InSbSn2 (Pmmn) was studied in r²SCAN+rVV10, where its atomic volume equals 35 Å^3/atom. Within r2SCAN, the GeMn(0001) surface (P6/mmm) is found to have a surface energy of 1.5 J m⁻². Within r²SCAN+U, Ni3O6Sr (C2/m) is found to have an atomic volume of 12 Å^3/atom. Within r²SCAN+rVV10, Cu3In2Sb4 (I4/mcm) is found to have an atomic volume of 21 Å^3/atom. CHfMn2N4 (P2/c) was studied in r2SCAN, where its atomic volume equals 11 Å^3/atom. MnNbSb (F-43m) was studied in r2SCAN, where its atomic volume equals 19 Å^3/atom. ZrWO4 (P21/c) was studied in r2SCAN, where its atomic volume equals 12 Å^3/atom. GeO6Ru2 (P2/c) was studied in r2SCAN, where its calculated smallest direct gap equals 0.48 eV. Within r2SCAN, the BFe6Si(210) surface (P21/m) is found to have a workfunction of 4.3 eV. N5Nb2ScZn (P-1) was studied in r2SCAN, where its atomic volume equals 12 Å^3/atom. AgO5SmU (P21/c) was studied in r2SCAN, where its formation energy from the elements equals -2.9 eV per atom. Within r²SCAN+U+rVV10, GeO7W2 (C2) is found to have a volumetric mass density of 7.34 g cm⁻³ and a ΔE vs. competing phases of 116 meV atom⁻¹. Within r2SCAN, In2NbO5 (Pc) is found to have a formation energy from the elements of -2.2 eV per atom. Within r2SCAN, W5Si2 (I4/mmm) is found to have a formation energy from the elements of 0.1 eV per atom. Al2MoO6 (P42/mnm) was studied in r2SCAN, where its volumetric mass density equals 4.73 g cm⁻³, its ΔE vs. competing phases equals 60 meV atom⁻¹ and its cohesion energy equals 6.03 eV per atom. H2Mn3O4 (I213) was studied in r²SCAN+U, where its largest atom-resolved magnetic moment equals 4.00 μB, its μ_0M_s equals 0.00 T and its energy of the lowest non-ferromagnetic order relative to the ferromagnetic state equals -79 meV per magnetic atom. Cr2InAs3 (Pmn21) was studied in r²SCAN+rVV10, where its largest atom-resolved magnetic moment equals 3.11 μB, its μ_0M_s equals 0.00 T, its unsigned degree of spin polarisation at E_F equals 0.00 % and its energy of the lowest non-ferromagnetic order relative to the ferromagnetic state equals -120 meV per magnetic atom. Within r²SCAN+rVV10, SbTe3 (Im-3m) (non-spin-polarized) is found to have a volumetric mass density of 6.68 g cm⁻³, a cohesion energy of 2.54 eV per atom and a N(E_F) of 0.533 per eV per atom. Ru2SrTe5 (P21/c) was studied in r2SCAN, where its atomic volume equals 27 Å^3/atom. Within r2SCAN, AlCu5O4 (R3m) is found to have a formation energy from the elements of -1.1 eV per atom. Al2Se4Zn (P3m1) was studied in HSE06, where its calculated smallest direct gap equals 0.97 eV. Measurements on Al2Se4Zn (I-4) find a band gap of 3.52 eV (13 K, optical energy gap). Within r2SCAN, NdO6RbTa2 (R-3m) (remark: 4f moments left out) is found to have a net spin moment of 0.0 μB per atom. Fe2Ge4HKO12 (P-1) was studied in r²SCAN+U, where its rigidity modulus equals 63.8 GPa and its E equals 164 GPa. Within r2SCAN, Ru3Si2V (P-3m1) is found to have a formation energy from the elements of -0.6 eV per atom. Within r2SCAN, the (01-15) surface of YFe3 (R-3m) is found to have a workfunction of 3.4 eV. Within r2SCAN, the (101) surface of SrHfO3 (Pnma) is found to have a surface energy of 1.3 J m⁻². AlFe7 (Im-3m) (double counting: fixed, kelvin: 600) was studied in r²SCAN+DMFT at 600 K with a fixed double counting, paramagnetic, where its charge gap of the paramagnetic DMFT solution equals 0.0 eV, its largest long-time local moment (z component, paramagnetic DMFT) equals 2.11 μB and its maximum instantaneous local moment along a single axis (DMFT) equals 2.49 μB. BeCu2O3 (Cmc21) was studied in r²SCAN+U, where its atomic volume equals 9 Å^3/atom. Within r2SCAN, Sb3Sr3V (P21/c) is found to have a volumetric mass density of 4.62 g cm⁻³, a ΔE vs. competing phases of 106 meV atom⁻¹ and a cohesion energy of 3.46 eV per atom. Within r²SCAN+rVV10, the CsFeSe2(11-2) surface (C2/c) is found to have a surface energy of 0.4 J m⁻². S2Se7Ti6 (R-3) was studied in r2SCAN, where its formation energy from the elements equals -1.4 eV per atom. AgORb3 (P63/mmc) was studied in r2SCAN, where its atomic volume equals 37 Å^3/atom.